Computed values

[r2SCAN meta-GGA] Zr2MnSi2 in C2/m: D(E) averaged from about 0.2 eV below to about 0.2 eV above EF = 0.729 states/eV per atom, modulus of rigidity (Hill average) = 95.48 GPa, isotropic Young's modulus in the Voigt–Reuss–Hill (VRH) scheme = 239.3 GPa, Poisson's ratio (Hill) = 0.253, longitudinal wave speed cL in a polycrystal = 6.939 km/s, polycrystalline transverse sound velocity = 3.989 km/s
[revTPSS] Hf4Si2AsS in P-6m2: D(E) averaged from about 0.2 eV below to about 0.2 eV above EF = 0.339 states/eV per atom
[WC] USAs in P4/nmm: D(E) averaged from about 0.2 eV below to about 0.2 eV above EF = 1.633 states/eV per atom, spin polarization P close to the Fermi level = 75.91 %, maximum local spin moment = 1.956 μB [measured: ordered moment = 1.24 μB (for U, by neutron scattering)]
[r2SCAN-L] Fe4Ni2GaGe in P-4m2: D(E) averaged from about 0.2 eV below to about 0.2 eV above EF = 0.458 states/eV per atom, spin polarization P close to the Fermi level = -10.34 %, maximum local spin moment = 2.714 μB
[MN12-SX] YRu in Pm-3m, -2.25% [111] uniaxial strain, lateral dimensions fixed: D(E) averaged from about 0.2 eV below to about 0.2 eV above EF = 0.443 states/eV per atom, average electron speed at the Fermi level = 10.08 10⁵ m/s
[DFT (PBEsol)] CaInF6 in Fm-3m, (001) biaxial strain, ε = -3% (remark: doubtful: the average over energy may be far from the value at the Fermi level itself, and can even change the other way): D(E) averaged from about 0.2 eV below to about 0.2 eV above EF = 1.736 states/eV per atom
[r2SCAN+SOC] Lu5CSe4 in I4, on the lattice of La5CSe4: D(E) averaged from about 0.2 eV below to about 0.2 eV above EF = 0.621 states/eV per atom
[OFR2] Sc2Mn2CSi2 in C2/m, spin-unpolarized: D(E) averaged from about 0.2 eV below to about 0.2 eV above EF = 0.801 states/eV per atom
[r2SCAN meta-GGA] Ni5Au3 in Cmmm: D(E) averaged from about 0.2 eV below to about 0.2 eV above EF = 1.254 states/eV per atom, spin polarization P close to the Fermi level = -75.77 %, maximum local spin moment = 0.726 μB
[rMS-RPBEl] CaAu5Si2 in Immm, +1% [010] uniaxial strain, lateral dimensions fixed: D(E) averaged from about 0.2 eV below to about 0.2 eV above EF = 0.311 states/eV per atom
[r2SCAN meta-GGA] NbMoAuAl5 in Pmm2: D(E) averaged from about 0.2 eV below to about 0.2 eV above EF = 0.312 states/eV per atom
[SG4] MoIr3Al2 in P4/mmm: D(E) averaged from about 0.2 eV below to about 0.2 eV above EF = 0.277 states/eV per atom, modulus of rigidity (Hill average) = 159.9 GPa, isotropic Young's modulus in the Voigt–Reuss–Hill (VRH) scheme = 403.0 GPa, elastic tensor component C11 = 518.6 GPa, elastic tensor component C12 = 139.4 GPa, elastic tensor component C13 = 204.8 GPa